Simulation summary

We ran PBEsol on ScHfIrCo in F-43m (ε_biax = -1% in the (110) plane) and found that its average volume per atom is 16 A^3/atom.
When Rb2K2ZnP2 in R-3m (+1.2% uniaxial strain along [1-100]) is calculated with r²SCAN, the average volume per atom is 36 A^3/atom.
Experiment gives HgCr2O4 (Fd-3m) a volume of 11.53 Å³/atom (293 K, diffraction). We ran r²SCAN on mercury chromite (HgCr2O4) in I41/amd and found that its average volume per atom is 12 A^3/atom.
When Cu3ZnAl2 in Imma (ε_biax = -1.2% in the (001) plane) is calculated with r²SCAN, the average volume per atom is 12 A^3/atom.
When TaNb5C6 in R32 is calculated with PET-MAD-S 1.6 (machine-learned potential), the average volume per atom is 13 A^3/atom.
We ran r²SCAN on Ir2Cu5 in R-3m and found that its average volume per atom is 13 A^3/atom.
Experimentally, C10H8 (P21/c) has a volume of 9.51 Å³/atom (293 K, diffraction). We ran r2SCAN+D3(BJ) on naphthalene (C10H8) and found that its average volume per atom is 9 A^3/atom.
When Zr3NbCN3 in Amm2 is calculated with r²SCAN, the average volume per atom is 12 A^3/atom.
When IrIn4 in Im-3m is calculated with HSEsol, the average volume per atom is 23 A^3/atom.
We ran HSE06 on MnRu2Ga in R-3m (ε_biax = -1.5% in the (10-10) plane) and found that its average volume per atom is 13 A^3/atom.
We ran PET-OMat-S (machine-learned potential) on Nb3Ga4 in Immm and found that its average volume per atom is 17 A^3/atom.
When RuFeP4 in P2/m (+1% biaxial strain in the (001) plane) is calculated with r²SCAN, the average volume per atom is 14 A^3/atom.
We ran HSE06 on NaFeAlH6 in P312 (-1.5% biaxial strain in the (0001) plane) and found that its average volume per atom is 9 A^3/atom.
When Cu5Sn in Cmmm (P = 12 GPa) is calculated with PBEsol, the average volume per atom is 12 A^3/atom.
When FeCoMn in Pnma (-1% uniaxial strain along [010]) is calculated with MACE-MPA-0 (machine-learned potential), the average volume per atom is 11 A^3/atom.
When BaAlBr6 in Fm-3m (at 6 GPa) is calculated with MS-B86bl, the average volume per atom is 38 A^3/atom.